Crystal & Symmetry & System & observed & Functional & Remark & Result \\
\hline
WMoSe2Te2 & P3m1 & +1% biaxial strain in the (0001) plane & - & rev-vdW-DF2 & - & conduction-band effective mass 0.57 m₀ \\
Zn$_{4}$P$_{2}$S & P4/mmm & - & - & WC & - & electronic density of states near the Fermi level (within about 0.2 eV) 0.301 states/eV per atom \\
HgCl2 & - & sheet & - & DFT-LDA & - & directionally averaged hole effective mass (harmonic mean) 1.341 m₀ \\
Cu$_{2}$Co$_{3}$Ru & Pmmm & - & - & MACE-MPA-0 (machine-learned potential) & - & G$_{VRH}$ 77.09 GPa; aggregate Young's modulus Y (VRH) 204.4 GPa; ν (Hill average) 0.326; polycrystalline longitudinal sound velocity 5.622 km s⁻¹; transverse wave speed c$_{T}$ in a polycrystalline solid 2.856 km s⁻¹; elastic-constant Debye temperature T$_{D}$ 417.9 K \\
GaIn$_{2}$P$_{3}$ & Cm & - & - & DFT (PBEsol) & - & average of the 4 shortest interatomic distances from the P site 2.484 Å \\
NbV3O8 & Cm & spins alternating (010) planes & - & DFT (PBE) & - & magnetization M 0.00 Bohr magnetons per atom \\
ZnHgSe$_{2}$ & R3m & - & - & MACE-MPA-0+D3(BJ) (machine-learned potential) & - & bulk elastic modulus 53 GPa \\
MoHfTe$_{4}$ & - & ultrathin sheet, in the TiMoTe$_{4}$ lattice & - & hybrid DFT (HSE06) & - & calculated bandgap energy 0.00 eV \\
2H-SiGe & - & biaxial ε$_{∥}$ = +2%, (0001) plane & - & GFN1-xTB (tight binding) & - & lowest q = 0 optical phonon frequency ν$_{opt}$ (minus sign if imaginary) 63.82 cm⁻¹ \\
CoCr$_{2}$MnGe$_{2}$ & P3m1 & - & - & vdW-DF-cx & not the ground state; doubtful: it includes the strain energy of another functional's geometry & formation energy from the elements -0.03 eV atom⁻¹ \\
PbZnZr2O6 & P4/mmm & - & - & DFT (PBEsol) & - & lowest q = 0 optical phonon frequency ν$_{opt}$ (minus sign if imaginary) -268.2 cm⁻¹ \\
PtTe2 & P-3m1 & -0.5% biaxial strain in the (10-10) plane & - & DFT (PBE) & - & electronic density of states near the Fermi level (within about 0.2 eV) 0.414 states/eV per atom; average v$_{F}$ 5.328 10⁵ m/s; strain energy E$_{s}$ 0.399 meV/atom; direction-averaged in-plane stress σ$_{ip}$ (positive for tension) -0.448 GPa \\
Pd & Fm-3m & - & shear modulus 50 GPa (fcc, 298 K, annealed), Young's modulus 121 GPa, C11 222.13 GPa (single crystal, 293 K, ultrasonic), C12 176 GPa (single crystal, 300 K) & DFT-LDA & - & electronic density of states near the Fermi level (within about 0.2 eV) 2.054 states/eV per atom; average v$_{F}$ 3.087 10⁵ m/s; G$_{VRH}$ 57.79 GPa; aggregate Young's modulus Y (VRH) 159.8 GPa; elastic stiffness coefficient c$_{11}$ 272.7 GPa; elastic stiffness coefficient c$_{12}$ 204.4 GPa \\
Mn$_{2}$HgO$_{4}$ & C2/c & - & - & DFT (PBE) & doubtful & directionally averaged hole effective mass (harmonic mean) 1.591 m₀ \\
AgNO2 & Imm2 & +1.2% uniaxial strain along [100] & - & rVV10 & - & directionally averaged hole effective mass (harmonic mean) 1.714 m₀; strain energy E$_{s}$ 0.086 meV/atom; applied uniaxial stress (σ > 0 for tension) 0.181 GPa \\
Na$_{6}$CSe & Pmmm & - & - & WC & - & electronic density of states near the Fermi level (within about 0.2 eV) 0.294 states/eV per atom \\
NbHfC$_{2}$ & P4/mmm & - & - & DFT (PBE) & - & elastic stiffness coefficient c$_{13}$ 116.8 GPa; elastic stiffness coefficient c$_{33}$ 571.8 GPa; elastic stiffness coefficient c$_{44}$ 175.8 GPa \\
Sn$_{2}$S$_{3}$Se & P3m1 & - & - & PET-OMAD-S+D3(BJ) (machine-learned potential) & - & volume 21.8 Å3/atom \\
CdHgSSe & P3m1 & - & - & hybrid DFT (HSE06) & - & calculated smallest direct gap 0.505 eV \\
Pd$_{2}$Si & Fm$\bar{3}$m & biaxially strained by +1.5% in the (001) plane, cell otherwise fixed & - & DFT (PBE) & - & lowest q = 0 optical phonon frequency ν$_{opt}$ (minus sign if imaginary) 164.8 cm⁻¹ \\
TiC$_{2}$O$_{6}$ & C222 & - & - & DFT (PBE) & - & lowest q = 0 optical phonon frequency ν$_{opt}$ (minus sign if imaginary) -97.88 cm⁻¹; average ε$_{∞}$ 3.931 \\
CuIn2 & Fm-3m & on the lattice of AuIn2 & - & DFT (r2SCAN) & - & nearest-neighbor distance averaged over all atoms 2.845 Å; average of the 8 shortest interatomic distances from the Cu site 2.845 Å \\
Ti4CdAlC2 & P-6m2 & +1.6% biaxial strain in the (10-10) plane & - & SCAN & - & electronic density of states near the Fermi level (within about 0.2 eV) 0.459 states/eV per atom \\
Pt$_{8}$GeSi$_{7}$ & Cm & - & - & RPBE & - & electronic density of states near the Fermi level (within about 0.4 eV) 0.254 states/eV per atom \\
Al$_{3}$Cu$_{2}$Ru & Fmm2 & - & - & MACE-MPA-0 (machine-learned potential) & - & lowest q = 0 optical phonon frequency ν$_{opt}$ (minus sign if imaginary) -37.68 cm⁻¹ \\
Pb2GaTaN4 & P4mm & - & - & vdW-DF-C09 & doubtful: it includes the strain energy of another functional's geometry & formation energy from the elements -0.40 eV atom⁻¹ \\
GaIn$_{3}$P$_{4}$ & I422 & - & - & DFT (PBEsol) & - & volume 19.4 Å3/atom \\
Sn$_{2}$GeSiO$_{8}$ & C2 & +3% uniaxial deformation along [100], cell otherwise fixed & - & DFT (PBEsol) & - & nearest-neighbor distance averaged over all atoms 1.740 Å; shortest O–neighbor distance in the first coordination shell 1.638 Å; longest center-to-vertex distance in the O coordination polyhedron 1.964 Å \\
CdMgTe$_{2}$ & P$\bar{4}$m2 & under uniaxial strain of -1.2% in the [001] direction & - & PBE0@PBE & - & calculated bandgap energy 2.93 eV \\
L11 PtCu & R$\bar{3}$m & - & - & DFT (r2SCAN) & - & electronic density of states near the Fermi level (within about 0.2 eV) 0.359 states/eV per atom; average v$_{F}$ 8.444 10⁵ m/s \\
Ru$_{2}$TaTi & P4/mmm & - & - & DFT (PBEsol) & - & electronic density of states near the Fermi level (within about 0.2 eV) 0.822 states/eV per atom; average v$_{F}$ 3.115 10⁵ m/s \\
Na2WO4 & Fd-3m & at 20 GPa & Na2WO4 (Fd-3m) at ambient pressure: volume 13.59 Å³/atom (298 K, diffraction) & PET-OMAD-S (machine-learned potential) & - & volume 11.0 Å3/atom \\